Calculated properties

GaNi6Mn in P4/mmm, -0.8% uniaxial strain along [001] | DFT (PBEsol) | near-Fermi-level density of states (DOS, window half-width ≈ 0.2 eV): 0.954 states/eV per atom | spin polarisation near the Fermi level: -15.62 % | largest local spin magnetic moment μ_spin: 3.024 μB | magnetocrystalline anisotropy energy (MAE, easy axis positive): -0.013 meV/atom | E_MCA/V (easy axis positive): -0.190 MJ/m³ | orbital part of the moment on the most strongly magnetic element: 0.013 μB
Hf3MoSc3N8 in R-3m | MACE-MPA-0 (machine-learned potential) | minimum optical phonon frequency ω_min at the Γ point (imaginary modes negative): 82.75 1/cm
NaBiS2 (sodium bismuth sulfide) in R3m, R3m order with 55% unlike pairs | r2SCANh | computed E_gap: 2.39 eV; vs expt.: NaBiS2 (alloy, Fm-3m): band gap = 1.4 eV (nanostructure, optical absorption)
Ag3Pt4W in I4/mmm, on the lattice of WPt4Cu3 | HSE12s | computed E_gap: 0.00 eV
CoGe2 (cobalt digermanide) in Cmce | DFT (r2SCAN) | near-Fermi-level density of states (DOS, window half-width ≈ 0.4 eV): 0.392 states/eV per atom
PtCr8 in I4/mmm | DFT (r2SCAN) | bulk modulus B0: 270 GPa
Al4NP2As in P3m1 | DFT (r2SCAN) | E_f: -0.66 eV/atom
Co4Fe3Si in P4/mmm | PET-OMat-S (machine-learned potential) | E_f: -0.21 eV/atom
Al2CdMn in I4/mmm, on the lattice of MnGaAl2 | PBEsol+SOC | near-Fermi-level density of states (DOS, window half-width ≈ 0.2 eV): 0.276 states/eV per atom | largest local spin magnetic moment μ_spin: 1.220 μB | largest absolute orbital contribution to an atom's magnetic moment: 0.030 μB
Y2BiC2 in I4/mmm | WC | cell volume per atom: 20.0 Å3/atom
NpPd2Si2 in I4/mmm | r2SCAN-L (remark: not the ground state) | net magnetic moment μ: 0.76 μB/atom
Cu3Ti in Fm-3m | PET-OMAD-S (machine-learned potential) | GH: 40.61 GPa | modulus of elasticity (Hill average): 111.6 GPa | stiffness matrix element C11: 158.7 GPa | stiffness matrix element C12: 142.3 GPa | stiffness matrix element C44: 99.49 GPa | ν (Hill average): 0.374
Bi2Pb2KRb in P3m1 | rev-vdW-DF2 (remark: doubtful: it includes the strain energy of another functional's geometry) | E_f: -0.25 eV/atom
Y2BaN2 in I4/mmm | SevenNet-l3i5 (machine-learned potential) (remark: without LO-TO splitting) | top zone-centre optical mode: 436 1/cm
ZnRhCa2O6 in C2/m | DFT (PBEsol) | net magnetic moment μ: 0.26 μB/atom
Hf2NiFeO6 in R3 | DFT (PBEsol) (remark: doubtful: two programs disagree under PBEsol) | E_f: -2.39 eV/atom
Cu5Pt6Co in Immm | EAM (force field) | cell volume per atom: 12.8 Å3/atom
Ru4ZrSc3 in C2/m | hybrid DFT (HSE06) | near-Fermi-level density of states (DOS, window half-width ≈ 0.4 eV): 0.463 states/eV per atom
Cd4ZnSe5 in I-4 | GW (G0W0@PBE) | computed E_gap: 1.50 eV
C7H4Cl2O in P21, +3% biaxial strain in the (001) plane, other dimensions held | r2SCAN+D4 | me*: 4.11 m_0
Al3PtRu2 in P4/mmm, at 5 GPa | hybrid DFT (HSE06) | computed E_gap: 0.00 eV
CuAuK4AsP in Cm, at 2 GPa | rSCAN | computed lowest direct bandgap: 1.300 eV
TiMg6O8 in Fm-3m, +1% uniaxial strain along [001] | DFT (PBEsol) | minimum optical phonon frequency ω_min at the Γ point (imaginary modes negative): 184.5 1/cm
C6H2F4O2 in P21/c, +2% biaxial strain in the (010) plane | HSE06+D3(BJ) | computed E_gap: 4.33 eV
C6H8Ga2O4 in P-1 | rVV10 | minimum optical phonon frequency ω_min at the Γ point (imaginary modes negative): 81.05 1/cm
Ca6LiNa2N3S3 in C2/m | PET-OMat-S (machine-learned potential) | E_f: -1.12 eV/atom
Ba4GaTaO8 in Cmmm | hybrid DFT (HSE06) | computed E_gap: 4.86 eV
HfCuGa2 in Cmcm, at 8 GPa | r2SCAN+D3(BJ) | near-Fermi-level density of states (DOS, window half-width ≈ 0.2 eV): 0.406 states/eV per atom
Y6AsBi3Sb2 in C2, +1.5% uniaxial strain along [100] | DFT (r2SCAN) | near-Fermi-level density of states (DOS, window half-width ≈ 0.4 eV): 0.127 states/eV per atom | strain energy per atom: 1.695 meV/atom | uniaxial stress σ (positive in tension): 1.260 GPa
ZrCoGe in Pnma, -0.5% biaxial strain in the (001) plane | DFT (PBEsol) | cell volume per atom: 15.0 Å3/atom
PbZn3Se3Te in Pmm2 | DFT (r2SCAN) | E_f: -0.63 eV/atom
NiPt2Mg in P4/mmm, spins alternating (100) planes | DFT (PBEsol) | cell volume per atom: 13.9 Å3/atom